Crystal, Symmetry, System, Method, Remark, Result, measured
cubic InPtZrLi, #216, -, GGA-PBE, -, density 9.67 g/cm³; energy above competing phases -64 meV/atom; cohesive energy 4.68 eV/atom, -
α-quartz beryllium fluoride, -, -, GGA-PBE, -, shear modulus 23 GPa; Young's modulus 48 GPa, -
orthorhombic Cu2CaO3, #59, -, r2SCAN meta-GGA, -, largest atomic moment 0.51 μB; magnetisation 0.00 T; lead of parallel spins over the best other order -101 meV per magnetic atom, "ordered moment = 0.2 μB (orthorhombic pseudo-ladder, single crystal, for Cu, neutron diffraction)"
cubic AuCo4Zr, #216, -, r2SCAN meta-GGA, -, density 10.79 g/cm³; energy above competing phases 47 meV/atom; cohesive energy 4.86 eV/atom; states at Fermi level 1.01 per eV per atom, -
triclinic TcReTe4, #2, -, HSE06 hybrid DFT, -, computed band gap 0.6 eV, -
orthorhombic Ru2As, #62, compare: mixture, RPBE against the same mixture, -, energy in RPBE above the mixture of its competing phases 132 meV per atom, -
orthorhombic rubidium selenide, #62, -, r2SCAN+rVV10, -, density 3.67 g/cm³; energy above competing phases -165 meV/atom; cohesive energy 2.72 eV/atom, "Rb2Se (Fm-3m): cohesive energy = 2.78 eV per atom (heats of formation); Rb2Se (cubic, Fm-3m): density = 3.22 g/cm³ (298 K)"
trigonal MnCuNaS2, #156, -, GGA-PBE, -, largest atomic moment 3.77 μB; magnetisation 0.00 T; lead of parallel spins over the best other order -195 meV per magnetic atom, -
monoclinic TcO5S, #15, -, r2SCAN meta-GGA, -, density 4.12 g/cm³; cohesive energy 4.70 eV/atom, -
HfTiMo4, F-43m, -, GGA-PBE, -, shear modulus 65 GPa; Young's modulus 175 GPa, -
LiYbInPb, Pmmm, -, r2SCAN meta-GGA, -, energy of formation -0.5 eV/atom, -
cubic BiAu3K6, #225, -, r2SCAN meta-GGA, -, density 3.23 g/cm³; energy above competing phases 303 meV/atom; cohesive energy 1.85 eV/atom, -
YbGaAl, P63/mmc, -, r2SCAN meta-GGA, -, volume 20 Å³/atom, -
cubic IrBiTe, #198, -, HSE06 hybrid DFT, -, computed least direct gap 1.25 eV, -
orthorhombic Cs3Co2Cl7O4, #35, -, r2SCAN+U+rVV10, -, largest atomic moment 2.66 μB; magnetisation 0.00 T; lead of parallel spins over the best other order -5.6 meV per magnetic atom, -
tetragonal potassium azide, -, -, r2SCAN meta-GGA, -, computed least direct gap 4.67 eV, -
monoclinic LiNaGeS3, #9, -, HSE06 hybrid DFT, -, computed band gap 2.8 eV, -
orthorhombic Zn2Pd3Sc, #65, -, r2SCAN meta-GGA, -, volume 15 Å³/atom, -
K3Ru4P5, Cmcm, -, r2SCAN+rVV10, -, volume 24 Å³/atom, -
hexagonal RuFe, #194, -, GGA-PBE, -, largest atomic moment 2.20 μB; magnetisation 0.00 T; size of the spin polarisation at Fermi level 0.0 %; lead of parallel spins over the best other order -90 meV per magnetic atom, -
orthorhombic AlYGeO5, #55, -, r2SCAN meta-GGA, -, volume 11 Å³/atom, -
trigonal ordered K1.5Na0.5RuO4, #164, -, r2SCAN meta-GGA, -, volume 17 Å³/atom, -
orthorhombic Ta3AlO8, #65, -, r2SCAN meta-GGA, -, energy of formation -3.0 eV/atom, -
cadmium silicon phosphide chalcopyrite, -, -, HSEsol, -, volume 21 Å³/atom, -
defect chalcopyrite Hg2SnSe4, I-4, -, GGA-PBE, -, density 6.60 g/cm³; energy above competing phases 0 meV/atom; cohesive energy 2.27 eV/atom, density = 7.03 g/cm³ (thiogallate (defect chalcopyrite))
tetragonal AgTmTe2, #113, -, HSE06 hybrid DFT, 4f levels left out, computed band gap 1.4 eV, -
triclinic sulfuric acid monohydrate, #1, -, r2SCANh, -, computed band gap 7.5 eV, -
half-Heusler PbPdZr, #216, -, r2SCAN meta-GGA, -, net moment 0.0 μB/atom, -
Cs2Fe2AsP, P4mm, -, r2SCAN meta-GGA, -, largest atomic moment 2.86 μB; magnetisation 0.00 T; size of the spin polarisation at Fermi level 0.0 %; lead of parallel spins over the best other order -323 meV per magnetic atom, -
trigonal BCN, #156, -, HSE06 hybrid DFT, -, net moment 0.0 μB/atom, -
tetragonal CaZnC2O6, #81, -, HSE06 hybrid DFT, -, net moment 0.0 μB/atom, -
orthorhombic B2SO6, #43, -, PBE0, -, volume 10 Å³/atom, -